crystal & space group & case & theory & remark & top zone-centre optical mode [1/cm] & measured \\
\hline
AlB2-type CrB2 & P6/mmm & - & MACE-MPA-0 (machine-learned potential) & without LO-TO splitting & 917 & - \\
tetragonal MoNi & P4/nmm & - & EAM (force field) & doubtful: it relaxed to a cell whose proportions differ from the given one's by over 8%; without LO-TO splitting & 234 & - \\
cubic Y$_{2}$CuGa & Fm$\bar{3}$m & - & HSE06 & without LO-TO splitting & 163 & - \\
CdPbSn2Te4 & P2/m & on the lattice of MgPbSn2Te4 & r2SCAN & without LO-TO splitting & 118 & - \\
tetragonal Ag$_{2}$HgGeTe$_{4}$ & I$\bar{4}$2m & - & PBEsol & without LO-TO splitting & 215 & - \\
rhombohedral HgPb$_{3}$Se$_{3}$Te & R3m & - & PET-OMAD-S (machine-learned potential) & without LO-TO splitting & 166 & - \\
hexagonal HfSiO$_{4}$ & P6$_{3}$mc & - & r2SCAN & without LO-TO splitting & 1145 & HfSiO4 (I41/amd): highest zone-centre phonon = 1022 cm⁻¹ (powder, Raman spectroscopy) \\
rock-salt CdSe & - & - & r2SCAN & without LO-TO splitting & 91 & CdSe (wurtzite, P63mc): zone-centre TO phonon = 171 cm⁻¹ (A1, Raman spectroscopy) \\
rhombohedral NaRb$_{2}$TlF$_{6}$ & R$\bar{3}$ & - & PBEsol & without LO-TO splitting & 463 & - \\
Cu3AgCl4 & I-42m & +0.8% biaxial strain in the (001) plane & GFN1-xTB (tight binding) & without LO-TO splitting & 250 & - \\
tetragonal Rb$_{2}$NaInF$_{6}$ & I4/m & +2.4% biaxial strain in the (110) plane & PBEsol & without LO-TO splitting & 485 & - \\
hexagonal SrCuGe & P6$_{3}$/mmc & - & HSE06 & without LO-TO splitting & 213 & - \\
tetragonal Ba$_{4}$GeP & P4/mmm & +1.8% shear strain between [110] and [001] & HISS & without LO-TO splitting & 191 & - \\
ScAlN2 & P3m1 & -1.6% biaxial strain in the (0001) plane & r2SCAN & without LO-TO splitting & 788 & - \\
cubic BaSrCaMoO$_{6}$ & F$\bar{4}$3m & - & r2SCAN & without LO-TO splitting & 833 & - \\
tetragonal Ge$_{3}$Si$_{2}$C & I$\bar{4}$m2 & - & LDA & without LO-TO splitting & 554 & - \\
SOCl2 & P21/m & - & optB88-vdW & doubtful: it relaxed to a cell whose proportions differ from the given one's by over 8%; without LO-TO splitting & 1145 & - \\
Au3Cu & Pm-3m & -1.5% uniaxial strain along [111] & PBEsol & without LO-TO splitting & 171 & - \\
orthorhombic Ti$_{2}$PtPd$_{3}$ & Pmm2 & - & r2SCAN & doubtful: it relaxed to a cell whose proportions differ from the given one's by over 8%; without LO-TO splitting & 245 & - \\
monoclinic Ba$_{2}$Ca$_{2}$SiGeO$_{8}$ & Pm & - & HSE06 & without LO-TO splitting & 929 & - \\
tetragonal LiCu$_{2}$SbS$_{4}$ & I$\bar{4}$2m & - & r2SCAN & without LO-TO splitting & 387 & - \\
Cu3Au-type Pt$_{3}$Cd & - & -1.6% biaxial strain in the (001) plane & GAM & without LO-TO splitting & 196 & - \\
rhombohedral BaLa$_{2}$SnO$_{6}$ & R3 & - & r2SCAN & without LO-TO splitting & 568 & - \\
trigonal NiPtAs$_{2}$ & P$\bar{3}$m1 & - & HSEsol & without LO-TO splitting & 260 & - \\
rock-salt ZnO & Fm-3m & - & PBEsol+D4 & without LO-TO splitting & 243 & ZnO (P63mc): highest zone-centre phonon = 551.7 cm⁻¹ (single crystal, 10 K, inelastic neutron scattering) \\
tetragonal LaNiRuGe$_{2}$ & I$\bar{4}$m2 & - & HSE12s & without LO-TO splitting & 282 & - \\
tetragonal Cu$_{2}$AlBS$_{4}$ & I$\bar{4}$ & +1.6% biaxial strain in the (001) plane & PBEsol & without LO-TO splitting & 607 & - \\
tetragonal BaRuNiGe$_{2}$ & I$\bar{4}$m2 & - & HSE06 & without LO-TO splitting & 290 & - \\
rhombohedral ZrOHI & R$\bar{3}$m & - & r²SCAN+D3(BJ) & without LO-TO splitting & 1250 & - \\
TiNbNi2Zn2 & P-3m1 & at 5 GPa & HSE06 & without LO-TO splitting & 324 & - \\
rhombohedral GeCl$_{3}$ & R$\bar{3}$ & - & optB88-vdW & without LO-TO splitting & 399 & - \\
tetragonal Rb$_{2}$CdF$_{2}$Cl$_{2}$ & I4/mmm & - & WC & without LO-TO splitting & 329 & - \\